1. B1 HfN: r2SCAN cell volume per atom 11.6 A^3/atom [measured: volume 11.53 Å³/atom (diffraction)]
2. trigonal Bi<sub>2</sub>SnTe<sub>2</sub>F in P-3m1, no. 164: r2SCAN cell volume per atom 31.6 A^3/atom
3. tetragonal Pb<sub>3</sub>O<sub>2</sub>(OH)<sub>2</sub> in P-42<sub>1</sub>c, no. 114: r2SCAN+rVV10 cell volume per atom 16.2 A^3/atom
4. LaNiAsN in P4/nmm: r2SCAN cell volume per atom 18.4 A^3/atom
5. monoclinic Ba<sub>4</sub>ZrB<sub>9</sub>N<sub>9</sub>F<sub>12</sub> in C2, no. 5: r2SCAN cell volume per atom 13.0 A^3/atom
6. Hg3Cd in P63/mmc: r2SCAN+rVV10 cell volume per atom 23.1 A^3/atom
7. monoclinic TlSc<sub>5</sub>Te<sub>8</sub> in C2/m, no. 12: r2SCAN+rVV10 cell volume per atom 30.8 A^3/atom
8. ThCr2Si2-type BaRh<sub>2</sub>As<sub>2</sub> in I4/mmm, no. 139: r2SCAN cell volume per atom 21.4 A^3/atom
9. cubic BaPdH<sub>3</sub> in Pm-3m, no. 221: r2SCAN cell volume per atom 12.5 A^3/atom
10. tetragonal MgMoAl<sub>2</sub> in I4/mmm, no. 139: r2SCAN cell volume per atom 15.6 A^3/atom
11. monoclinic Li<sub>9</sub>Cr<sub>2</sub>F<sub>15</sub> in C2/m, no. 12: r2SCAN+U cell volume per atom 9.4 A^3/atom
12. trigonal SrNb<sub>2</sub>O<sub>6</sub> in P-3, no. 147: r2SCAN cell volume per atom 14.4 A^3/atom [measured: SrNb2O6 (P21/c): volume 13.18 Å³/atom (diffraction)]
13. Y2GeI2 in R-3m: rev-vdW-DF2 cell volume per atom 32.1 A^3/atom
14. Li2AgGa3 in I41/amd: r2SCAN cell volume per atom 15.8 A^3/atom
15. cubic Zn<sub>4</sub>TeCl<sub>6</sub> in F-43m, no. 216: r2SCAN+rVV10 cell volume per atom 31.8 A^3/atom
16. NaSn3As4 in R-3m: r2SCAN cell volume per atom 24.1 A^3/atom